Calculated properties

1. IrSb3 in Im-3: DFT-HSE06 formation energy per atom -0.50 eV/atom; vs experiment: formation enthalpy = -182 kJ/mol (powder, high-temperature direct synthesis calorimetry)
2. β-ferrous sulfate: DFT-r2SCAN (remark: in its own antiferromagnetic order) magnetic moment 0.00 μB/atom
3. Co₃Al₂Si₃O₁₂ garnet: PBE+U stiffness matrix element C33 274 GPa, stiffness matrix element C44 77.6 GPa, stiffness matrix element C66 77.6 GPa
4. rhombohedral LiBaB₉O₁₅ in R-3c, no. 167: DFT-PBE unit-cell parameter a 11.152 Å, lattice parameter c 17.231 Å; vs experiment: a = 10.964, c = 17.033 Å (293 K, diffraction)